Simulation summary

| Crystal | Symmetry | System | lab value | Method | V/N [Å³ per atom] |
|---|---|---|---|---|---|
| Li3MgGeP3 | C2221 | - | - | DFT (r2SCAN) | 18.1 |
| CRhY | P4_2/mmc, no. 131 | - | - | DFT (r2SCAN) | 16.5 |
| As2SbSe2 | R-3m, no. 166 | - | - | vdW-DF-cx | 23.5 |
| CaNd5P2S4 | C2/m, no. 12 | - | - | DFT (r2SCAN) | 24.4 |
| ordered WSe1.25S0.75 | R3m, no. 160 | - | - | r2SCAN+rVV10 | 19.7 |
| Ag4Mg | I4/m, no. 87 | - | - | DFT (r2SCAN) | 17.4 |
| ZrSe2S | P21/m | - | - | r2SCAN+rVV10 | 22.8 |
| Mg5Zr2Sb4 | P-4m2 | - | - | DFT-PBEsol | 24.1 |
| AsMgNTh | P4/nmm, no. 129 | - | - | HSEsol | 19.5 |
| KVWO6 | Pnma | - | - | DFT (r2SCAN) | 14.1 |
| As8Mg2Si5 | P-42m, no. 111 | - | - | DFT (r2SCAN) | 22.6 |
| ordered CuAlTe1.5Se0.5 | C2, no. 5 | - | - | r2SCAN+rVV10 | 25.5 |
| BaBiCdMgSb | P3m1, no. 156 | - | - | DFT (r2SCAN) | 33.5 |
| YN | P63/mmc | - | YN (Fm-3m): volume 14.65 Å³/atom (diffraction) | DFT (r2SCAN) | 15.0 |
| SrAg2Si2 | I4/mmm | - | volume 20.11 Å³/atom (diffraction) | DFT (r2SCAN) | 20.2 |
| AsCuSe | Pnma, no. 62 | - | AsCuSe (Pbcn): volume 21.29 Å³/atom (diffraction) | hybrid DFT (HSE06) | 21.8 |
| CdMn3O14Sb4 | P3_121, no. 152 | - | - | r2SCAN+U | 12.1 |
| BiV2SbO8 | C2 | - | - | DFT (r2SCAN) | 12.9 |
| rubidium niobate | Cmcm, no. 63 | - | RbNbO3 (P-1): volume 17.27 Å³/atom (diffraction) | r2SCANh | 18.2 |
| Al7Ga5O17 | Cm, no. 8 | - | - | DFT (r2SCAN) | 11.1 |
| GaPr8Y | P-3m1, no. 164 | - | - | DFT (r2SCAN) | 35.4 |
| ordered Sn0.5Ge0.5Se0.5S0.5 | R3m, no. 160 | - | - | r2SCAN+rVV10 | 24.9 |
| TaZn2Al | P4/mmm | - | - | DFT (r2SCAN) | 14.9 |
| Sb2Sn | Cmmm, no. 65 | - | - | r2SCAN+rVV10 | 28.6 |
| RaAu | Pnma | - | - | DFT (r2SCAN) | 36.2 |
| Fe2Pd | Immm | - | - | DFT (r2SCAN) | 13.2 |
| germanium telluride | P2_13, no. 198 | spin-restricted | GeTe (Fm-3m): volume 26.81 Å³/atom (diffraction) | DFT (r2SCAN) | 27.6 |
| Cd2Ga2Ni3Pd | P4/mmm, no. 123 | - | - | DFT-PBEsol | 13.7 |
| InLa2N3 | Pnma, no. 62 | - | - | DFT (r2SCAN) | 16.4 |
| F5K2Ni | P4/mmm, no. 123 | - | - | r2SCAN+U | 16.1 |
| Ge2H4Rb5 | P-1, no. 2 | - | - | DFT (r2SCAN) | 41.7 |
| Cu3K3P2 | R-3m, no. 166 | - | volume 23.53 Å³/atom (diffraction) | r2SCAN+rVV10 | 22.6 |